Calculations on monoclinic GeP (space group C2/m) (on the r2SCAN+rVV10 structure) with diffusion Monte Carlo yield an E_coh of 3.54 eV per atom.
Experiment gives BaFe2Se3 (Pnma) an ordered moment of 2.8 μB (orthorhombic Pnma, powder, for Fe, neutron scattering). With r²SCANh, we obtain for BaFe2Se3 (space group #62) a spin moment per Fe atom of 3.35 μ_B.
With optB88-vdW, we obtain for kagome Fe3Sn2 (space group R-3m) a volume of 16.2 Å³ per atom.
In experiments on UO2 (Fm-3m), the volume is 13.63 Å³/atom (diffraction). With revTPSS, we obtain for cubic UO2 a volume of 13.0 Å³ per atom.
Experimentally, CsCdInTe3 (C2/c) has a band gap of 1.78 eV (direct). With r²SCANh, we obtain for CsCdInTe3 (space group #15) (on the r2SCAN+rVV10 structure) a calculated band gap Eg of 2.25 eV.
When ZnSnP2 (I-42d) is measured, the band gap is 1.66 eV (298 K, direct). Calculations on ordered chalcopyrite ZnSnP2 with AM05 yield a calculated lowest direct bandgap of 0.86 eV.
As measured, MgO (Fm-3m) has a C44 of 156 GPa (300 K). Calculations on MgO (space group Fm-3m) with DFT-HSE06 yield a C33 of 306 GPa, a C44 of 156 GPa and a C66 of 156 GPa.
In experiments on Cs2CrO4 (Pnma), the volume is 20.71 Å³/atom (diffraction). With BEEF-vdW, we obtain for Cs2CrO4 (space group #62) a volume of 23.4 Å³ per atom.